DFT results

When trigonal W₂SSe₃ (P3̄m1) (at 0.5 GPa) is calculated with PET-OMat-S+D3(BJ) (machine-learned potential), the atomic volume is 19.2 Å^3/atom.
When monoclinic GaAl₂P₃ (Cc) (+3.6% (010) biaxial strain) is calculated with GGA-PBE (remark: doubtful), the CBM effective mass is 0.35 m_0.
When tetragonal Sr₂MnCoO₆ (P4/mmm) (shear strain of +1.8% between the [100] and [001] directions) is calculated with GGA-PBE, the mean NN distance is 2.063 Å, the shortest Co–X distance (X in the first shell) is 1.902 Å and the first-shell Co bond distance (max.) is 1.991 Å.
We ran PBE+U on Mg2GdYNi8 (R3m) and found that its unit-cell parameter a is 4.954 Å and its c lattice constant is 24.21 Å.
When CaGe2O5 (P-1) (+1.5% uniaxial strain along [010]) is calculated with r²SCAN, the directionally averaged hole effective mass (harmonic mean) is 2.936 m_0.
We ran PBE+D3(BJ) on orthorhombic W₃VS₈ (Imm2) and found that its atomic volume is 17.1 Å^3/atom.
When orthorhombic LaNi₄Cu₂Al₆ (Immm) is calculated with GGA-PBE, the atomic volume is 14.5 Å^3/atom.
When orthorhombic BiSbTe₃ (Immm) is calculated with GGA-PBEsol, the atomic volume is 31.7 Å^3/atom.
When rhombohedral GeSi₉ (R3m) is calculated with GGA-PBE, the atomic volume is 20.7 Å^3/atom.
When orthorhombic MnCoPdNi (Pmmm) (+1% (001) biaxial strain) is calculated with GGA-PBEsol, the average DOS within approximately ±0.2 eV of the Fermi level is 1.228 states/eV per atom, the spin polarisation of the electronic states near the Fermi level is -16.69 %, the max. atomic spin moment ms is 3.189 μB, the total energy per atom referenced to zero strain is 1.423 meV atom⁻¹ and the mean biaxial stress (tension positive) is 2.180 GPa.
We ran MACE-MPA-0 (machine-learned potential) on a 2D slab of molybdenum(IV) telluride (uniaxially strained by +2.4% along a shortest lattice vector) and found that its lowest zone-center optical phonon frequency (negative if imaginary) is 109.0 cm^-1.
When cubic CoTi₂ (Fm3̄m) is calculated with GGA-PBE, the elastic stiffness coefficient c44 is 1.59 GPa and the Hill-averaged Poisson ratio is 0.447.
We ran GGA-PBEsol on Zr2AlN (P63/mmc) and found that its unit-cell parameter a is 3.223 Å, its c lattice constant is 14.31 Å, its D_calc is 5.762 g/cm³ and its mean NN distance is 2.429 Å.
When Mg6CdZnO8 (P2/m) (+1% biaxial strain in the (010) plane) is calculated with vdW-DF-C09, the atomic volume is 10.2 Å^3/atom.
When GeSi4 (R-3m) (+1.5% uniaxial strain along [1-100]) is calculated with PET-MAD-S 1.6 (machine-learned potential), the atomic volume is 20.8 Å^3/atom.
We ran SevenNet-0 (machine-learned potential) on tetragonal K₂IBr (P4/mmm) and found that its G_VRH is 5.23 GPa, its Young's modulus (Voigt–Reuss–Hill average) is 14.04 GPa, its elastic stiffness coefficient c11 is 32.90 GPa, its elastic stiffness coefficient c12 is 5.52 GPa, its elastic stiffness coefficient c13 is 6.02 GPa and its elastic stiffness coefficient c33 is 33.33 GPa.
We ran GGA-PBE on orthorhombic GaSbSeTe₂ (Imm2) and found that its ΔHf is -0.11 eV per atom.
When rhombohedral Cd₂SSe (R3m) (+0.5% (0001) biaxial strain) is calculated with PBE+D3 (remark: without LO-TO splitting), the maximum zone-center phonon frequency (no LO-TO splitting) is 258 cm^-1.
When cubic perovskite caesium lead triiodide is calculated with GGA-PBEsol, the ΔHf is -1.16 eV per atom. In the lab, CsPbI3 (Pnma) shows a formation enthalpy of -538.9 kJ/mol (solution calorimetry in DMSO).
We ran WC on TaGe (I41md) and found that its average DOS within approximately ±0.2 eV of the Fermi level is 0.884 states/eV per atom and its mean magnitude of the group velocity on the Fermi surface is 2.307 10⁵ m/s.
We ran GGA-PBEsol on a 2D slab of In₂SeS (-1.5% equibiaxial in-plane strain) (remark: doubtful) and found that its valence band maximum below the vacuum level is 6.28 eV.
When monoclinic dicalcium stannate (P2₁/c) is calculated with GGA-PBEsol, the D_calc is 4.138 g/cm³, the mean NN distance is 2.052 Å, the unit-cell parameter a is 5.820 Å, the unit-cell edge length b is 8.101 Å, the c lattice constant is 9.859 Å and the ∠(a, c) of the conventional cell is 114.8 deg.
We ran SevenNet-0 (machine-learned potential) on monoclinic Ge₃N₂P₂ (Pm) (-1% (001) biaxial strain) and found that its total energy per atom referenced to zero strain is 0.876 meV atom⁻¹ and its mean biaxial stress (tension positive) is -0.854 GPa.
When TaO2Cl (P4/mmm) is calculated with r²SCAN, the D_calc is 5.570 g/cm³, the mean NN distance is 2.069 Å, the unit-cell parameter a is 3.858 Å, the c lattice constant is 4.976 Å and the mean Cl-site bond distance (CN = 2) is 2.488 Å.